Simulation summary

trigonal Zr3PtNi2Zn3 intermetallic (P31m), neutral antisite Ni on the Zr sublattice, supercell size: 27 atoms
functional: DFT-r2SCAN
average outward relaxation of the first-neighbor shell around the defect: -0.080 angstrom
maximum change in position of a host atom: 0.382 angstrom

LaLuO3 (R-3), (0001) surface, 10.2 Å film
functional: r²SCAN+D3(BJ)
calculated smallest valence-to-conduction band gap at the same k-point: 2.560 eV
experimental value: bulk LaLuO3 (perovskite, Pnma): optical gap 5.6 eV

AgP2VS6, sheet
functional: DFT-HSE06
remark: not the ground state
calculated widest DOS gap near the Fermi level E_F: 1.696 eV
calculated E_LUMO − E_HOMO: 1.696 eV
largest single-site spin moment (m_max): 1.872 μ_B

CsVI3 (P63/mmc)
functional: PBEsol+DMFT
remark: not the ground state
maximum dynamically screened moment of a d shell in the paramagnetic state: 3.005 μ_B
largest instantaneous d-shell magnetic moment: 3.091 μ_B

orthorhombic CaNi2Ga2 intermetallic (Fmmm)
functional: DFT-PBEsol
a-axis length: 5.733 angstrom
lattice parameter b: 5.740 angstrom
lattice constant c: 9.833 angstrom
density ρ: 6.095 g cm⁻³
average nearest-neighbour interatomic distance: 2.508 angstrom
average distance between Ga and its 4 nearest neighbours: 2.410 angstrom

tetragonal Sc2NbZn intermetallic (P4/mmm), neutral antisite Nb on the Sc sublattice, supercell size: 32 atoms
functional: DFT-r2SCAN
density of states within about 0.4 eV of the Fermi energy: 0.889 states/eV per atom

triclinic lead tin mercury telluride (Pb2Sn3HgTe6) (P-1), neutral Te vacancy (next to 2 Hg, 1 Pb and 3 Sn), vs. pure elements, 36 atoms/cell
functional: MS-PBEl
remark: doubtful: it includes the strain energy of another functional's geometry
defect formation energy: 0.4 eV

ZnInNO (Pca21)
functional: DFT-r2SCAN
a-axis length: 5.874 angstrom
lattice parameter b: 6.818 angstrom
lattice constant c: 5.463 angstrom

CrTiSiN (R3m), (11-20) surface, 4.3 Å film
functional: DFT-PBEsol
electron work function: 3.6 eV

tetragonal Mn2Fe2Co3 intermetallic (I4/mmm), (001) surface plane, t_film = 9.9 Å
functional: DFT-PBEsol
electron work function: 3.8 eV

NiAgCu2 (R3m), (11-20) surface, 5.2 Å film
functional: DFT-r2SCAN
density of states within about 0.2 eV of the Fermi energy: 0.547 states/eV per atom
spin polarization near E_F: -33.92 %
largest single-site spin moment (m_max): 0.739 μ_B

SrCa4O5 (C2/m), (010) surface, 3.4 Å film
functional: DFT-r2SCAN
surface formation energy: 1.3 J/m²

hexagonal nickel zinc germanide (Ni6Zn2Ge) (P-62m), (10-10) surface plane, t_film = 5.9 Å
functional: DFT-r2SCAN
density of states within about 0.2 eV of the Fermi energy: 0.906 states/eV per atom

CuAu-ordered Ga2AsSb (P-4m2), neutral antisite As on the Ga sublattice, vs. pure elements, 32 atoms/cell
functional: DFT-PBEsol
defect formation energy: 1.5 eV

rhombohedral MgYSc2Zn4 intermetallic (R-3m), (10-10) surface plane, t_film = 5.4 Å
functional: DFT-r2SCAN
surface formation energy: 1.2 J/m²

La3HfSb5 (P63/mcm), Ca substituting for La, 1 in 12
functional: DFT-PBEsol
substitution energy E_sub: 0.9 eV

Hf4AuGeN2 (P-6m2)
functional: DFT-PBEsol
elastic stiffness constant C33: 323.1 GPa
elastic stiffness constant C44: 102.2 GPa
Poisson's ratio (Voigt–Reuss–Hill average): 0.289
v_L (polycrystal): 4.746 km s⁻¹
polycrystalline transverse sound velocity: 2.586 km s⁻¹
Θ_D (elastic): 346.6 K

CaPd3Si2 (Imm2), Ge substituting for Si (site 2 of 2), 1 in 12
functional: DFT-r2SCAN
substitution energy E_sub: 0.3 eV

rhombohedral Cs4SSe (R-3m)
functional: DFT-r2SCAN
a-axis length: 5.869 angstrom
lattice constant c: 28.79 angstrom

orthorhombic Sr2Li2AsP (Pmc21)
functional: WC
atomic volume: 22 A^3/atom

orthorhombic tantalum iridium silicide (TaIrSi) (Pnma)
functional: r²SCAN+rVV10+SOC
density of states within about 0.4 eV of the Fermi energy: 0.274 states/eV per atom

trigonal WSi2C3 (P3m1), P incorporated on the C sublattice (next to 4 Si), substituted fraction x = 1/12
functional: DFT-PBEsol
density of states within about 0.4 eV of the Fermi energy: 0.321 states/eV per atom

MoWS3Se, In incorporated on the W sublattice in a sheet, substituted fraction x = 1/6
functional: WC
calculated widest DOS gap near the Fermi level E_F: 0.741 eV
calculated E_LUMO − E_HOMO: 0.000 eV

Zr2PtSi2 (Immm), neutral Zr-on-Si antisite, 35-atom cell, from the pure elements
functional: r²SCAN+SOC
remark: doubtful: it includes the strain energy of another functional's geometry
defect formation energy: 3.5 eV

monoclinic W3Si5C8 (Cm), neutral W vacancy (site 3 of 3), vs. pure elements, 32 atoms/cell
functional: optB86b-vdW
remark: doubtful: it includes the strain energy of another functional's geometry
defect formation energy: 1.4 eV

orthorhombic In3AsSSe2 (Pmn21)
functional: DFT-PBEsol
formation energy from the elements: -0.4 eV per atom

InGa3AlP5 (Cm)
functional: PET-OMat-S (machine-learned potential)
B_0: 73 GPa

β′-molybdic oxide (P21/c), Mg incorporated on the Mo sublattice (site 1 of 2), substituted fraction x = 1/8
functional: DFT-HSE06
calculated widest DOS gap near the Fermi level E_F: 1.811 eV
calculated E_LUMO − E_HOMO: 1.811 eV
M_tot per cell: 4 μ_B
largest single-site spin moment (m_max): 1.570 μ_B
experimental value: undoped MoO3 (orthorhombic, Pnma): band gap 3.03 eV (powder, UV-vis diffuse reflectance)

tetragonal Ta2Sn intermetallic (I4/mmm)
functional: DFT-HSE06
remark: doubtful: it includes the strain energy of another functional's geometry
formation energy from the elements: -0.1 eV per atom

monoclinic Ag9Cu3Sn4 intermetallic (Pm), Ge incorporated on the Sn sublattice (site 4 of 4), substituted fraction x = 1/8
functional: DFT-r2SCAN
substitution energy E_sub: 0.4 eV

R-phase BFO, Be incorporated on the Bi sublattice, substituted fraction x = 1/8
functional: DFT-r2SCAN
substitution energy E_sub: -0.1 eV

monoclinic tin germanide (Sn3Ge2) (Cm)
functional: DFT-PBEsol
density of states within about 0.4 eV of the Fermi energy: 0.446 states/eV per atom